{"compound": "Pt3Ga2", "space_group": "R-3", "method": "phonons alone in r2SCAN, at 300 K", "electron λ_mfp (300 K, r2SCAN) [nm]": 10.3}
{"compound": "(110) Sn2Sr6N surface", "space_group": "Fm-3m", "method": "DFT (r2SCAN)", "surface formation energy [J m-2]": 0.7}
{"compound": "Al5Mg6CsTe14", "space_group": "P1", "method": "GW (G₀W₀@r2SCAN)", "calculated band gap [eV]": 3.8}
{"compound": "Zr2MoTe2", "space_group": "I4/mmm", "method": "optB86b-vdW", "mass density [g/cc]": 7.57, "energy relative to the most stable decomposition products [meV/atom]": 161, "total DOS at the Fermi energy [per eV per atom]": 0.56}
{"compound": "lutetium oxide", "space_group": "Amm2", "method": "PBE0", "remark": "without LO-TO splitting", "highest Γ-point phonon frequency [cm^-1]": 608, "observed": "Lu2O3 (Ia-3): highest zone-centre phonon 612 cm⁻¹ (Raman)"}
{"compound": "NbSr2O4", "space_group": "I4/mmm", "method": "r2SCAN+rVV10, from the optical spectrum", "plasma frequency of the conduction electrons [eV]": 3.00}
{"compound": "4H-zinc sulfide", "space_group": "P6_3mc", "system": "temperature: 300", "method": "hybrid DFT (HSE06)", "HSE06 BTE lattice thermal conductivity κL in the best-conducting direction at 300 K [W/(m K)]": 31.09, "direction-averaged LTC in the isotopically pure limit at 300 K (phonon BTE at the HSE06 level) [W/(m K)]": 33.05, "fractional four-phonon scattering rate Γ4/Γ_tot of heat-carrying phonons at 300 K from the HSE06 Boltzmann transport equation (BTE) [%]": 16.4, "thermal-conductivity-weighted median phonon mean free path at 300 K from HSE06 BTE calculations [nm]": 349.9, "lattice thermal conductivity along the a axis at 300 K from the Boltzmann transport equation with HSE06 [W/(m K)]": 31.09, "κL along b at 300 K (BTE, HSE06) [W/(m K)]": 31.09, "observed": "ZnS (wurtzite, P63mc): thermal conductivity 27 W/(m K) (in the basal plane)"}
{"compound": "Te3Se3", "space_group": "Cm", "system": "(22-1) surface", "method": "r2SCAN+rVV10", "remark": "perhaps lowered by a distortion", "surface formation energy [J m-2]": 0.1}
{"compound": "HfTa4WAs6", "space_group": "P3m1", "system": "(10-11) surface", "method": "DFT (r2SCAN)", "surface formation energy [J m-2]": 1.3}
{"compound": "GaCdAsSe", "space_group": "P3m1", "method": "DFT (r2SCAN)", "total magnetic moment per atom [μ_B/atom]": 0.0}
{"compound": "foordite (tin niobate)", "method": "r2SCAN+rVV10", "calculated band gap [eV]": 1.9, "observed": "band gap 2.4 eV"}
{"compound": "V3TlO9", "space_group": "Cc", "method": "r2SCAN+rVV10", "total magnetic moment per atom [μ_B/atom]": 0.0}